NaZr2Cl6 (P-31m) was studied in PBEsol, where its lowest ω_opt(Γ) (< 0 if imaginary) equals -146.1 cm-1.
TaW2S4Se2 (P3m1) ((0001)-plane biaxial strain: +1.5%) was studied in r2SCAN, where its DOS within ~0.2 eV of E_F equals 0.270 states/eV per atom.
In4GeSb2Se (I-42m) was studied in PBEsol, where its elastic tensor component C44 equals 26.04 GPa, its ν_H equals 0.304, its longitudinal acoustic velocity (polycrystalline average) equals 3.563 km s⁻¹, its speed of sound (shear waves, polycrystal) equals 1.892 km s⁻¹ and its Θ_D (elastic) equals 198.3 K.
CaIn2O4 (calcium indium oxide) (Fd-3m) was studied in r2SCAN, where its ΔH_f equals -2.3 eV/atom.
MoNi2Ag (P4/mmm) was studied in WC, where its DOS within ~0.2 eV of E_F equals 0.706 states/eV per atom and its mean Fermi velocity ⟨v_F⟩ equals 4.255 10⁵ m/s.
HfCo7 (P-6m2) was studied in MACE-MPA-0 (machine-learned potential), where its elastic tensor component C44 equals 52.00 GPa, its ν_H equals 0.350, its longitudinal acoustic velocity (polycrystalline average) equals 5.098 km s⁻¹, its speed of sound (shear waves, polycrystal) equals 2.446 km s⁻¹ and its Θ_D (elastic) equals 357.8 K.
Within LAK, Na4MgSi2Se6 (C2) is found to have an effective mass of electrons of 0.84 mₑ.
Within rVV10, C18H12ClN3O3 (P-1) (at 2 GPa) is found to have a unit cell dimension a of 5.429 Å, a unit-cell parameter b of 7.042 Å, a length of lattice vector c of 17.76 Å, a ρ of 1.771 g/cm³, a mean nearest-neighbour distance of 1.204 Å and a minimum first-shell coordination distance d_min of Cl of 1.760 Å. As measured, C18H12ClN3O3 (P-1) has a = 5.882, b = 7.542, c = 18.054 Å (single crystal, 293 K, single-crystal X-ray diffraction, on the paper's own axes).
Within r2SCAN, CrZn3Se4 (P-43m) (alternating spin-up and spin-down (111) planes) is found to have a theoretical bandgap energy of 0.0 eV.
Li2Ti7Nb6O30 (P3) (uniaxial [1-100] strain of -4.5%) was studied in HSE06, where its theoretical bandgap energy equals 4.0 eV.
Within PBEsol, KBi2NbS6 (C2/m) is found to have an effective mass of electrons of 0.95 mₑ.
Within B3PW91, Mg3Zn3S5Se (P1) is found to have a theoretical bandgap energy of 4.0 eV.